* beta-FeLiPO4: r2SCAN+U+rVV10 magnetic moment 0.00 μB/atom [lab value: FeLiPO4 (orthorhombic olivine, Pnma): saturation moment per atom 0.6286 μB (single crystal, in a saturating field, 5 K, pulsed-field magnetization)]
* MnCuAg2O4 [C2/m]: PBE calculated least direct gap 0.15 eV
* Fe2AsS3 [Pm], double counting: fixed, kelvin: 600: PBEsol+DMFT at 600 K with a fixed double counting, paramagnetic paramagnet's gap by DMFT 0.0 eV, mass enhancement by DMFT 2.0, electronic heat capacity coefficient γ by DMFT, per formula unit 18.7 mJ/(mol K²), paramagnet's largest lasting local moment along one axis by DMFT 0.7 μB, largest instantaneous local moment along one axis by DMFT 1.69 μB
* MgBa2N2 [Ibam]: r2SCAN volume 19.4 Å³/atom
* Zn2(NH3)H(BH4)2(NH2) [P1]: PBE volume 10.7 Å³/atom
* ZnMg4CaP4 [P3m1]: an optimally tuned hybrid (PBE-based, with a spin-orbit correction) calculated excess of the least direct gap over the band gap, by the optimally tuned hybrid 0.42 eV
* MgAl2TiO6 [R3]: G0W0@r2SCAN, before the exciton calculated band gap by G0W0, before the exciton 6.22 eV
* CsCl [Amm2]: r2SCAN+rVV10 formation energy -2.31 eV/atom [lab value: CsCl (Pm-3m): formation enthalpy -443.1 kJ/mol (298.15 K, evaluated thermochemical data)]
* PdNiMn [Imm2]: PBE volume 13.2 Å³/atom
* CaCO3 [P-1], spin-restricted: r2SCAN+rVV10 density 2.83 g/cm³, cohesive energy 6.16 eV/atom [lab value: CaCO3 (R-3c): cohesive energy 5.916 eV per atom; CaCO3 (hexagonal): density 2.71 g/cm³ (single crystal)]
* bcc Cr: r2SCAN calculated band gap 0.00 eV [lab value: band gap 0 eV (bcc, a metal, no gap)]
* RbMnVS4 [I-4]: PBE largest atomic moment 3.67 μB, magnetisation 0.00 T, lead of parallel spins over the best other order -10.8 meV per magnetic atom
* CdRaSbP [P4/nmm]: PBE magnetic moment 0.00 μB/atom
* BePtTa4 [P4/nbm]: PBE formation energy -0.32 eV/atom
* Mg2NbNi3Sb3 [I-4m2]: PBE formation energy -0.39 eV/atom
* VMgO3 [R-3]: r2SCAN+rVV10 formation energy -2.84 eV/atom